Compound	Space group	Theory	Result	measured
YBiO2Br2	P4mm	DFT (r2SCAN)	net magnetic moment μ 0.00 μ_B/atom	-
BiAlSeCl4	I-4	r2SCAN+rVV10	atomic volume 28.3 Å³ per atom	volume 28.73 Å³/atom (diffraction)
LiMg2Ga3	P63/mmc	DFT (r2SCAN)	net magnetic moment μ 0.00 μ_B/atom	-
AcAl2Si2	P-3m1	DFT (r2SCAN)	atomic volume 23.0 Å³ per atom	-
NaZr3TiN5	C2/m	PBEsol, quasi-harmonic to first order	direction-averaged linear CTE at 300 K from PBEsol 8.0 ppm/°C; average linear thermal expansion coefficient from 300 to 1000 K calculated with PBEsol 9.4 ppm/°C; average Grüneisen parameter at 300 K (PBEsol) 1.89; α_V B_T (300 K, PBEsol) 5.45 MPa/K	-
LiAuSe	Cmcm	r2SCAN+rVV10	E_f -0.64 eV per atom	-
ZrCl2F	Cmcm	DFT (r2SCAN)	optical transmission window width above the lowest-energy plasmon 2.64 eV; hyperbolic bandwidth 2.21 eV; CIELAB chroma C*_ab 44; CIE 1976 lightness (L*) 64; a* (redness/greenness) -10; CIELAB b* 43	-
BaCeO3	Pm-3m	hybrid DFT (HSE06)	calculated energy band gap 4.30 eV	BaCeO3 (Pnma): optical gap 3.1 eV (powder, onset of absorption edge, air-annealed, optical transmission)
BeB2N2	P3m1	DFT (r2SCAN)	net magnetic moment μ 0.00 μ_B/atom	-
YCdIn2	P4/mmm	DFT-PBE	crystal density 7.30 g/cm3; E_hull (compound itself excluded from the hull) -31 meV per atom; cohesive energy 2.81 eV per atom; DOS at the Fermi level 0.35 per eV per atom	-
Cs2GaIBr6	I-42m	a learned potential, harmonic, on a structure that the potential relaxed and DFT didn't	MLIP-predicted lowest ω_opt(Γ) (< 0 if imaginary) 3 cm-1; highest zone-centre mode wavenumber from an ML force field neglecting LO/TO splitting 287 cm-1; lowest vibrational wavenumber among modes that double the unit cell (machine-learned force field, negative when imaginary) -16 cm-1; MLIP minimum phonon frequency ω_min (negative if imaginary, otherwise 0) -16 cm-1; maximum phonon frequency (machine-learning potential) 298 cm-1	-
NbC2O4	Amm2	r2SCAN+rVV10	atomic volume 15.5 Å³ per atom	-